Computed values

formula  space group  method  result  lab value
monoclinic In4Bi2S9  #11  HSE06  calculated minimum vertical gap between the valence and conduction bands 2.55 eV  -
hexagonal Sc2O2S  #194  HSE06  calculated minimum vertical gap between the valence and conduction bands 3.77 eV  -
monoclinic SnHgAg2Se2S2  #5  HSE06  calculated minimum vertical gap between the valence and conduction bands 0.75 eV; calculated E_g^SOC 0.71 eV  -
chalcopyrite CuGaSe2  I-42d  HSE06  calculated minimum vertical gap between the valence and conduction bands 1.35 eV; calculated E_g^SOC 1.29 eV  band gap = 1.67 eV (chalcopyrite), band gap = 1.67 eV (chalcopyrite, direct)
monoclinic AlAg4F7  #12  HSE06  calculated minimum vertical gap between the valence and conduction bands 2.37 eV; calculated E_g^SOC 2.27 eV  -
rhombohedral Tl3AsSe3  #160  HSE06  calculated minimum vertical gap between the valence and conduction bands 1.27 eV; calculated E_g^SOC 1.17 eV  band gap = 1.3 eV
monoclinic Au3K3Br8  #15  HSE06  calculated minimum vertical gap between the valence and conduction bands 0.83 eV; calculated E_g^SOC 0.81 eV  -
alpha-GaAgO2  -  HSE06  calculated minimum vertical gap between the valence and conduction bands 3.42 eV  GaAgO2 (β, Pna21): band gap = 2.1 eV
rhombohedral Sb2Te2S  #166  HSE06  calculated minimum vertical gap between the valence and conduction bands 0.50 eV  -
orthorhombic CdBa2P2  #36  r2SCAN  calculated minimum vertical gap between the valence and conduction bands 1.04 eV  -
Sr2CdWO6  P21/c  HSE06  calculated minimum vertical gap between the valence and conduction bands 4.84 eV; calculated E_g^SOC 4.62 eV; ρ_calc 6.91 g/cm^3; decomposition energy (negative if stable) -18 meV per atom  -
monoclinic Be2GeSiN4  #7  HSE06  calculated minimum vertical gap between the valence and conduction bands 6.17 eV; calculated E_g^SOC 6.10 eV; ρ_calc 4.17 g/cm^3; decomposition energy (negative if stable) 3 meV per atom  -
BiCu8Ga7O16  P1  HSE06  calculated minimum vertical gap between the valence and conduction bands 2.03 eV  -
PbZrO3  Pbam  HSE06  calculated minimum vertical gap between the valence and conduction bands 3.93 eV; calculated E_g^SOC 3.64 eV; ρ_calc 8.03 g/cm^3; decomposition energy (negative if stable) 44 meV per atom  density = 8.3 g/cm³
orthorhombic Li2Si3O7  #57  HSE06  calculated minimum vertical gap between the valence and conduction bands 7.27 eV  -
Zn2ScSbO6  R3  HSE06  calculated minimum vertical gap between the valence and conduction bands 4.53 eV  -
trigonal Bi2Tl2CsBr9  #164  HSE06  calculated minimum vertical gap between the valence and conduction bands 3.06 eV  -
monoclinic BiLaO4  #15  HSE06  calculated minimum vertical gap between the valence and conduction bands 2.47 eV; calculated E_g^SOC 2.49 eV  -
HgHfF6  R-3  HSE06  calculated minimum vertical gap between the valence and conduction bands 6.26 eV  -
MgPa2O6  Immm  HSE06  calculated minimum vertical gap between the valence and conduction bands 4.41 eV; calculated E_g^SOC 4.35 eV  -
triclinic V4Ag3O12  #1  HSE06  calculated minimum vertical gap between the valence and conduction bands 0.81 eV  -
wurtzite-stannite Cu2CdGeS4  Pmn21  HSE06  calculated minimum vertical gap between the valence and conduction bands 1.72 eV  band gap = 2.05 eV (orthorhombic wurtzite-like, quoted from earlier experiment)
tetragonal SnBeP2  #122  HSE06  calculated minimum vertical gap between the valence and conduction bands 1.73 eV  -
cubic PbGe3Te4  #221  HSE06  calculated minimum vertical gap between the valence and conduction bands 0.08 eV  -